crystal & space group & system & functional & remark & result & experimental value \\
\hline
intermetallic V$_2$FeNiSn$_2$ & I-42d & - & MACE-MPA-0 (machine-learned potential) & - & shear modulus (Hill average) 34.14 GPa; Young's modulus (Hill average) 93.89 GPa; elastic constant C11 204.8 GPa; elastic constant C12 85.19 GPa; elastic constant C13 82.51 GPa; elastic constant C33 217.1 GPa & - \\
HfTiPdCu & P4mm & - & LDA & doubtful: it includes the strain energy of another functional's geometry & formation energy -0.4 eV/atom & - \\
aluminum diboride(11-20) slab & P6/mmm & 6.0 Å thick layer & SevenNet-0 (machine-learned potential) & - & surface energy 1.4 J/m2 & - \\
zirconium arsenide Zr$_7$As$_4$ & P-1 & Bi atom occupying an As lattice site (Bi$_{As}$) (site 4 of 4), on 1 of 16 sublattice sites & PBEsol & - & substitution energy 2.2 eV & - \\
brownmillerite-type dicalcium aluminate & - & Nb atom occupying a Ca lattice site (Nb$_{Ca}$), on 1 of 8 sublattice sites & r2SCAN & - & substitution energy 5.2 eV & - \\
strontium molybdenum aluminum oxide Sr$_2$MoAlO$_6$ & Fm-3m & Ta atom occupying a Mo lattice site (Ta$_{Mo}$), on 1 of 4 sublattice sites & HSE06 & - & net spin moment of the cell 3 μB; largest spin moment on one atom 0.793 μB & - \\
intermetallic Ti$_3$Rh$_2$Pd(110) slab & P4/mmm & 8.2 Å thick layer & r²SCAN+rVV10 & - & density of states within about 0.2 eV of the Fermi level 1.071 states/eV per atom & - \\
Pb2SeTe & Pmmn & (100) surface, 17.7 Å film & HSE12 & - & calculated band gap 1.2 eV & bulk PbSe0.5Te0.5 (alloy, Fm-3m): band gap 0.3 eV (300 K, optical gap) \\